We ran GGA-PBE on LaCoO₃ (space group #186) and found that its ΔEf is -2.20 eV atom⁻¹. Experimentally, LaCoO3 (R-3c) has a formation enthalpy of -1232 kJ/mol (powder, 298.15 K, acid solution calorimetry).

When LaCeIr₄ (space group #216) is calculated with r²SCAN, the D_calc is 15.47 g/cc, the energy relative to competing phases is 12 meV per atom, the cohesive energy is 6.86 eV atom⁻¹ and the density of states at the Fermi level is 1.11 per eV per atom.

We ran r2SCAN+U on Cs₂MnF₅ (space group #123) and found that its ΔEf is -3.01 eV atom⁻¹.

We ran r2SCAN+U+rVV10 on CuNiBr₄ (space group #7) and found that its ΔEf is -0.52 eV atom⁻¹.